First-principles data

[DFT-r2SCAN] ordered MoS1.5Se0.5, atomically thin sheet: calculated minimum direct band gap = 1.849 eV
[SevenNet-0 (machine-learned potential)] orthorhombic AuCoVY [Amm2]: cell volume per atom = 19.1 Å^3/atom
[DFT-r2SCAN] ScVSiGe [Pmc21]: density of states N(E) averaged over approximately EF ± 0.2 eV = 0.352 states/eV per atom
[PBE+U] monoclinic CrVMnO4 [C2/c]: ΔHf = -2.38 eV per atom
[DFT-r2SCAN] monoclinic GeC5Si2 [Cm], [100] axis strained uniaxially by +2%: maximum distance from C to its first-shell neighbors = 2.016 Å, strain averaged over the two transverse directions = -0.198 %
[DFT-r2SCAN] monoclinic V3TiO8 [Cm], (001) plane strained biaxially by -2.4%: density of states N(E) averaged over approximately EF ± 0.4 eV = 0.245 states/eV per atom, spin polarisation in the vicinity of the Fermi level = 99.72 %, largest on-site spin moment = 1.238 μ_B, strain energy Es = 15.10 meV/atom, mean biaxial stress (tension positive) = -8.291 GPa
[DFT (LDA)] monoclinic Sn4Cu3Ag7Pd2 [Pm]: calculated bandgap = 0.00 eV
[PET-OMat-S (machine-learned potential)] tetragonal AlRhRu [I4mm]: incompressibility = 207 GPa
[DFT-PBE] cubic MoSBr [F-43m]: cell volume per atom = 21.3 Å^3/atom
[PBE+D3(BJ)] monoclinic ZrHfSe2Te2 [Pm], [010] axis strained uniaxially by +2%: cell volume per atom = 26.8 Å^3/atom
[DFT-PBE] HfV3Si4 [Pm]: ΔHf = -0.45 eV per atom
[DFT-r2SCAN] enargite-type Cu3PSe4: maximum distance from Se to its first-shell neighbors = 2.436 Å
[DFT-PBE] rhombohedral ordered CdSe0.5Te0.5 [R3m]: ΔHf = -0.52 eV per atom
[DFT-PBEsol] orthorhombic In8CuAu [C222], (001) plane strained biaxially by -3% (remark: doubtful): density of states N(E) averaged over approximately EF ± 0.2 eV = 0.388 states/eV per atom, strain energy Es = 14.47 meV/atom
[DFT-PBE] HfZrN2 [P-6m2], +1.6% biaxial strain in the (0001) plane: cell volume per atom = 12.2 Å^3/atom
[DFT-PBEsol] cubic RuW3 [Pm-3n]: ΔHf = 0.09 eV per atom
[DFT-PBE] orthorhombic ordered W0.5Mo0.5O2 [Cmmm]: minimum optical phonon frequency ω_min at the Γ point (imaginary modes negative) = 142.0 cm⁻¹
[DFT-PBE] AgTaO3 [Pm-3m], +4.5% biaxial strain in the (001) plane: calculated minimum direct band gap = 1.935 eV
[WC] CePdGa6 [P4/mmm]: magnetic moment = 0.09 μ_B/atom [experiment: saturation moment per atom = 0.1375 μB (layered tetragonal, single crystal, in a saturating field, 2 K, SQUID magnetization)]
[DFT-PBEsol] monoclinic ordered Ge0.5Si2.5N4 [Pm], (010) plane strained biaxially by +2.4% (remark: doubtful): conduction-band effective mass = 0.78 m0
[PET-OMat-S+D3(BJ) (machine-learned potential)] monoclinic Al2Ga5InSb8 [Cm] (remark: without LO-TO splitting): ω_max(Γ) = 318 cm⁻¹
[DFT-PBE] rhombohedral ordered GaP0.5As0.5 [R3m]: cell volume per atom = 22.7 Å^3/atom
[DFT-r2SCAN] K4PBr [R-3m]: minimum optical phonon frequency ω_min at the Γ point (imaginary modes negative) = 49.66 cm⁻¹
[DFT-PBE] AuBr, atomically thin sheet: minimum optical phonon frequency ω_min at the Γ point (imaginary modes negative) = 31.22 cm⁻¹